* PbAg2 [Fm-3m]: LDA volume 23 Å3/atom
* VTaC [P3m1]: PBEsol mass density 11.11 g/cm³, ⟨dNN⟩ 2.077 Å, cell length a 2.994 Å, cell parameter along the c axis 4.698 Å, mean bond length between the V site and its 3 nearest neighbours 2.034 Å
* ordered AlP0.25As0.75 [Pc]: LDA (remark: doubtful) average electron effective mass 0.31 mₑ
* PbSrAsBr [Pmm2]: PBE+D3(BJ) harmonic mean of the directional hole effective masses 0.840 mₑ
* PtRu [P4/mmm], ε_biax = -1.6% in the (001) plane: LDA density of electronic states g(E) within roughly 0.2 eV on either side of the Fermi level 1.267 states/eV per atom, ⟨vF⟩ 5.090 10⁵ m/s, mean biaxial stress (tension positive) -8.260 GPa
* Ag2AlGaSe4 [I-4]: PET-OMAD-S+D3(BJ) (machine-learned potential) softest optical mode frequency at q = 0 (negative if unstable) 12.66 cm-1
* Cd2HgS3 [P3m1], -1% biaxial strain in the (0001) plane: PBEsol average electron effective mass 0.05 mₑ
* Ti2ScKO6 [Amm2], cell parameters taken from KScZr2O6: r2SCAN ⟨dNN⟩ 1.965 Å, mean bond length between the Ti site and its 6 nearest neighbours 2.109 Å
* MnCoB2 [Pmn21], +0.8% uniaxial strain along [100]: PBE net magnetization 0.5 Bohr magnetons per atom; vs lab value: unstrained Co0.5Mn0.5B (alloy, Pnma): saturation moment per atom 0.4245 μB (VSM)
* Zn6P3BrCl2 [P31m]: PBE+D4 calculated VBM–CBM gap 0.0 eV
* tungsten(IV) telluride, sheet: PBE ionization potential (IP) 4.7 eV
* Ta3LaPb3O12 [R3m], +2% [0001] uniaxial strain, lateral dimensions fixed: PBEsol harmonic mean of the directional hole effective masses 0.888 mₑ, elastic strain energy 3.098 meV per atom, axial stress under uniaxial loading (tensile positive) 3.960 GPa
* Hg2CdS3 [Cm], ε_biax = -2% in the (100) plane: Stillinger-Weber (force field) volume 24 Å3/atom
* B2 MnNi [Pm-3m]: PBEsol volume 12 Å3/atom; vs lab value: volume 13.23 Å³/atom (diffraction)
* ordered NaCl0.5Br0.5 [R-3m]: SevenNet-0 (machine-learned potential) shear modulus (VRH average) 11.90 GPa, E_Hill 30.10 GPa, elastic constant C11 37.09 GPa, elastic constant C12 13.03 GPa, elastic constant C13 14.60 GPa, elastic constant C33 33.13 GPa
* TaSiC2 [R3m]: AM05 density of electronic states g(E) within roughly 0.2 eV on either side of the Fermi level 0.382 states/eV per atom, ⟨vF⟩ 3.758 10⁵ m/s